Calculated properties

Within r2SCAN, Sn2Zn2Sr3 (C2/m, monoclinic) is found to have a lattice parameter a of 6.712 Å, a unit-cell edge length b of 19.29 Å and a length of lattice vector c of 4.597 Å.

Within r2SCAN, Al6C3N2 (R-3m, rhombohedral) is found to have a lattice parameter a of 3.257 Å and a length of lattice vector c of 40.26 Å. Experimentally, it has a = 3.248, c = 40.03 Å (diffraction).

Within HSE06, a ruthenium-on-scandium substitution in wolframite-type TaScO4 (1 out of 4) is found to have a lattice parameter a of 4.762 Å, a unit-cell edge length b of 5.677 Å, a length of lattice vector c of 5.104 Å, a mean distance between the dopant and its 6 nearest neighbours of 2.060 Å and an atomic volume change ΔΩ/Ω0 of -1.014 %.

Within HSE06, Sn2BaO3 (Cmcm, orthorhombic) is found to have a lattice parameter a of 6.290 Å, a unit-cell edge length b of 9.756 Å, a length of lattice vector c of 8.157 Å, a theoretical density of 5.609 g/cm3, a nearest-neighbor distance averaged over all atoms of 2.173 Å and a mean nearest-neighbour (NN) distance of barium for a coordination number of 5 of 2.735 Å.